The (100) surface of LiBiO2(OH)2 [C2/m] was studied in r2SCAN+rVV10, where its IP equals 6.8 eV.
Within r2SCAN, cubic Ni6RuZn [Fm-3m] is found to have a ΔEf of 0.0 eV per atom.
Within r2SCAN+rVV10, GaAlS2 [C2/c] is found to have a modulus of elasticity in shear of 8 GPa and a Young's modulus E of 21 GPa.
The (011) surface of NaHoP4O12 [P21/c] was studied in r2SCAN, where its surface energy equals 0.7 J m-2.
Within r2SCAN, orthorhombic YCo3Ga2 [Cmmm] is found to have an atomic volume of 15 Å³ per atom. Experimentally, YCo3Ga2 (P6/mmm) has a volume of 15.18 Å³/atom (diffraction).
monoclinic La2Bi4O9 [C2] was studied in r2SCAN+rVV10, where its mass density equals 8.40 g/cm³, its energy relative to the most stable decomposition products equals 48 meV per atom and its cohesive energy (E_coh) equals 5.10 eV per atom.
Within r2SCAN, monoclinic Al2Te3 [Cc] is found to have a ΔEf of -0.5 eV per atom. In experiments on Al2Te3 (phase not stated), the formation enthalpy is -78 kcal/mol (298 K, combustion microbomb calorimetry).
Within r2SCAN, a (0001)-oriented rhombohedral Ti2AsSe2 surface [R-3m] is found to have a surface energy of 0.1 J m-2.
tetragonal RbPb2I2Br3 [I-42m] was studied in vdW-DF3-opt2, where its ΔEf equals -1.0 eV per atom.
Within HSE06, GaSe [C2/m] is found to have a calculated Eg of 2.2 eV. When GaSe (P-6m2) is measured, the band gap is 1.99 eV (band-edge photoluminescence peak).
Within r2SCAN, the point defect H_{i} in tetragonal TiTa4C5 [I4/m] is found to have a H binding energy (one added atom) of -1.82 eV, a volume occupied by a single inserted H atom of 3.3 Å^3 and a difference in total cell magnetic moment (with minus without one interstitial H atom) of 0.00 μ_B.
monoclinic Sc2ZrTe4 [P2_1/m] was studied in r2SCAN+rVV10, where its compression modulus equals 51 GPa.
a (010)-oriented orthorhombic ZnIn2SnN4 surface [Pmn2_1] was studied in r2SCAN+rVV10, where its surface energy equals 1.7 J m-2.
a (101)-oriented orthorhombic Ta5GaSi3 surface [Pnma] was studied in r2SCAN, where its WF equals 4.3 eV.
Within r2SCAN, tetragonal TbScPd [I4_1/amd] is found to have a modulus of elasticity in shear of 32 GPa and a Young's modulus E of 84 GPa.
Within r2SCAN+rVV10, Cd3Sn2TeI6Br2 [P-3m1] is found to have an atomic volume of 35 Å³ per atom.